Computed values

crystal; symmetry; case; method; result; experimental value
cubic perovskite AlLaO₃; -; +2.25% equibiaxial strain in (001), other strain components zero; MACE-MPA-0+D3(BJ) (machine-learned potential); lowest q = 0 optical phonon frequency ν_opt (minus sign if imaginary) 100.3 cm-1; -
NbWTa₃C₅; Imm2; -; DFT-PBEsol; N(E) within ~0.2 eV of E_F 0.374 states/eV per atom; -
ScBiO₃; P3m1; -; rSCAN; electron effective mass 0.35 m_e; -
Al₂ScGaO₆; R3; (0001) plane strained biaxially by +2%; DFT-PBEsol; "unit-cell parameter a 5.078 Å; c-axis lattice parameter 13.06 Å; density ρ 4.519 g/cm³; average nearest-neighbor distance 1.922 Å; minimum distance from Al to its nearest neighbors 1.886 Å; distance from Al to its farthest first-shell neighbor 2.004 Å"; -
ordered Ga₀.₅Al₀.₅N; P3m1; in the unit cell of InAlN₂; DFT-HSE06; theoretical energy gap 2.8 eV; -
VSr₂BaAs₃; Cmce; -; DFT-PBE; enthalpy of formation -0.9 eV per atom; -
CsTeSeO6; Imma; -; DFT-PBE; V/N 15 A^3/atom; -
Ba3Ti2SnO9; Cmmm; -1.2% uniaxial strain along [100]; DFT-r2SCAN; "distance from Ba to its farthest first-shell neighbor 2.906 Å; average Poisson strain 0.283 %"; -
ordered Ga₀.₅In₀.₅P; C2/m; -; DFT-PBE; P-site bond length averaged over the 8 nearest neighbours 2.898 Å; -
ZnCd₂MgS₄; Cm; -; vdW-DF-C09; V/N 23 A^3/atom; -
β-HgS; -; -; CHGNet 0.3.0 (machine-learned potential); "speed of sound (longitudinal, polycrystalline) 3.297 km/s; transverse wave speed c_T in a polycrystalline solid 1.393 km/s; Debye temperature from elastic constants 156.4 K"; "HgS (cinnabar, P3121): longitudinal speed of sound 2.4 km/s, transverse speed of sound 1.27 km/s; HgS (phase not stated): Debye temperature 152 K (calorimetric, extrapolated to 0 K)"
TiSiO4; Cmmm; +2% uniaxial strain along [001]; rigid-ion Morse (force field); V/N 9 A^3/atom; -
α-MoHg₂O₄; -; uniaxial strain ε = +1.6% along [001]; r2SCAN+rVV10; V/N 16 A^3/atom; -
ordered Mg₀.₄Zn₀.₆O; R3m; -; DFT (LDA); electron effective mass 0.24 m_e; -
MoNbO₄; C2/m; (010) plane strained biaxially by +1.2%; DFT-r2SCAN; "unit-cell parameter a 9.432 Å; b lattice parameter 3.991 Å; c-axis lattice parameter 8.105 Å; density ρ 6.000 g/cm³; average nearest-neighbor distance 1.983 Å; minimum distance from Nb to its nearest neighbors 1.948 Å"; -
Sn₅CdSe₆; Cmm2; uniaxial strain ε = -0.5% along [010]; DFT (LDA); N(E) within ~0.4 eV of E_F 0.186 states/eV per atom; -
marcasite-type RuAs2; Pnnm; +1% biaxial strain in the (001) plane; DFT-PBE; "unit-cell parameter a 5.540 Å; b lattice parameter 6.304 Å; c-axis lattice parameter 2.995 Å; density ρ 7.968 g/cm³; average nearest-neighbor distance 2.489 Å; minimum distance from Ru to its nearest neighbors 2.489 Å"; "RuAs2 (Pnnm): a = 5.428, b = 6.183, c = 2.969 Å (diffraction, on the paper's own axes); unstrained RuAs2 (anduoite (marcasite type), Pnnm): density 8.25 g/cm³"
CuRhAl; Pmmm; -; SevenNet-0 (machine-learned potential); enthalpy of formation -0.3 eV per atom; -
Sn₂Mg₅O₇; C2/m; in the unit cell of Mg₅Zn₂O₇; optB86b-vdW; electron effective mass 0.48 m_e; -
Ni₂Co₃Si₁₀; C2/m; uniaxial strain ε = -1.5% along [010]; DFT-PBE; V/N 13 A^3/atom; -
Cs₂GeF₆; Fm3̄m; -; HSE06@PBE; theoretical smallest direct gap 8.727 eV; -
ordered Si₀.₅Ge₀.₅O₂; F4̄3m; -; SevenNet-l3i5+D3(BJ) (machine-learned potential); enthalpy of formation -2.1 eV per atom; -
LiAgH2; I41/amd; -; DFT (LDA); enthalpy of formation -0.2 eV per atom; -
rutile NiF₂; P4₂/mnm; (001) plane strained biaxially by +1.6%; DFT-r2SCAN; "maximum atom-resolved spin moment 1.741 μB; elastic strain energy 2.745 meV/atom; average in-plane normal stress (+ tensile, − compressive) 2.846 GPa"; unstrained NiF2 (rutile, P42/mnm): ordered moment 1.99 μB (powder, for Ni, neutron diffraction)